DFT results

RhLu3O6 (R-3) was studied in r2SCAN+rVV10, where its crystal density equals 9.24 g/cm3, its energy above the convex hull of competing phases equals 28 meV per atom and its E_coh equals 6.79 eV per atom.
Measurements on Ag2GeS3 (Cmc21) find a volume of 22.06 Å³/atom (diffraction). Ag2GeS3 (Cmc2_1) (no spin) was studied in r2SCAN+rVV10, where its V/N equals 21.9 Å3/atom.
Within r2SCAN+rVV10, Ti2VTeSe4 (P-1) is found to have an E_form of -1.16 eV per atom.
Sn5Mn8Ti7 (I4/m) (double counting: fixed, bands: r2scan, kelvin: 600) was studied in r2SCAN+DMFT at 600 K with a fixed double counting, where its magnetic-ion character at the poorer band edge in DMFT, set to 0 if gapless or if a wide band determines the gap equals 0.00 %.
The (110) surface of CuNiSc2 (P4/mmm) (no spin) was studied in DFT (r2SCAN), where its vacuum work function equals 3.52 eV.
Ir4MnMg3Ca6Na2O24 (P-1) was studied in DFT (r2SCAN), where its computed band gap equals 0.00 eV.
Fe17CoMg6O31N (P1) was studied in DFT (r2SCAN), where its E_form equals -1.85 eV per atom.
Within r2SCAN+rVV10, Sn2ZrO6 (Pbcn) is found to have a V/N of 12.0 Å3/atom.
strontium carbonate (P-62m) was studied in DD-RSH-CAM with spin-orbit coupling, where its computed band gap equals 8.09 eV.
Ti3Al2O5 (P1) was studied in r2SCAN+U, where its crystal density equals 4.57 g/cm3, its energy above the convex hull of competing phases equals 140 meV per atom and its DOS(E_F) equals 0.09 per eV per atom.
Within r2SCAN+rVV10, the (001) surface of Mn2Ti3 (I4/mmm) is found to have a surface energy γ of 1.70 J/m².
H3O5LiS (Pna2_1) was studied in the RPA on the volume (on r2SCAN's orbitals), where its equilibrium volume V_0 within the random phase approximation (RPA) equals 9.81 Å3/atom.
Ru2TiP3 (Pnma) (no spin) was studied in r2SCAN+rVV10, where its crystal density equals 6.67 g/cm3, its E_coh equals 5.59 eV per atom and its DOS(E_F) equals 0.332 per eV per atom.
MnLuSiO5 (C2/c) was studied in DFT (r2SCAN), where its V/N equals 11.1 Å3/atom.
Within hybrid DFT (HSE06), InYBa3Sb4 (P2_12_12_1) is found to have a computed smallest valence-to-conduction band separation at the same k-point of 1.58 eV and a crystal density of 5.24 g/cm3.
In experiments on MgSiP2 (chalcopyrite, I-42d), the band gap is 2.03 eV. MgSiP2 (P41212) was studied in DFT (r2SCAN), where its computed smallest valence-to-conduction band separation at the same k-point equals 1.95 eV.
Within DFT (r2SCAN), SrMgPF (R-3m) is found to have an E_form of -2.29 eV per atom.
Within r2SCAN+rVV10, KSbO2 (C2/c) is found to have a magnetization M of 0.00 Bohr magnetons per atom.
Within DFT (r2SCAN), GaCu3O6 (P2_1/c) is found to have an E_form of -0.90 eV per atom.
Within DFT (r2SCAN), AlV5Ti2 (P4/mmm) is found to have a magnetization M of 0.00 Bohr magnetons per atom.
Zn2Ru4Mn2Mo2TiSb (I4/mmm) (double counting: fixed, bands: pbesol, kelvin: 600) was studied in PBEsol+DMFT at 600 K with a fixed double counting, where its magnetic-ion character at the poorer band edge in DMFT, set to 0 if gapless or if a wide band determines the gap equals 0.00 %.
Within DFT (r2SCAN), SnCa2PF3 (P6_3mc) is found to have a magnetization M of 0.00 Bohr magnetons per atom.
Within r2SCAN+rVV10, gold monosulfide (C2/m) (no spin) is found to have a V/N of 21.6 Å3/atom.
Mg7Si2Sb2 (Cmm2) was studied in DFT (r2SCAN), where its magnetization M equals 0.00 Bohr magnetons per atom.
LaYTiO5 (P21/c) was studied in DFT (r2SCAN), where its V/N equals 13.0 Å3/atom.
NbVS3 (P321) was studied in r2SCAN+rVV10, where its E_form equals -1.36 eV per atom.
Within r2SCANh, Nb7O8 (Cmmm) is found to have a V/N of 12.3 Å3/atom.
ScPtTmO5 (C2/c) was studied in DFT (r2SCAN) (remark: 4f moments left out), where its magnetization M equals 0.00 Bohr magnetons per atom.
NiIn3O6 (P-1) was studied in r2SCAN+U (remark: the magnetic order is undecided), where its maximum local moment m_max equals 1.45 Bohr magnetons, its spontaneous magnetization equals 0.10 T, its absolute DOS spin polarization at E_F equals 100 % and its energy of the lowest non-ferromagnetic order relative to the ferromagnetic state equals 0.0 meV per magnetic atom.
The (30-31) surface of ScNi5 (P6/mmm) was studied in DFT (r2SCAN), where its surface energy γ equals 2.18 J/m².
Within r2SCAN+rVV10, Mg3O2Se (Imm2) is found to have a V/N of 14.7 Å3/atom.
Within DFT (r2SCAN), Cu11V4O16 (P-4m2) (remark: the magnetic order is undecided) is found to have a maximum local moment m_max of 0.10 Bohr magnetons, a spontaneous magnetization of 0.03 T, an absolute DOS spin polarization at E_F of 91 % and an energy of the lowest non-ferromagnetic order relative to the ferromagnetic state of 3 meV per magnetic atom.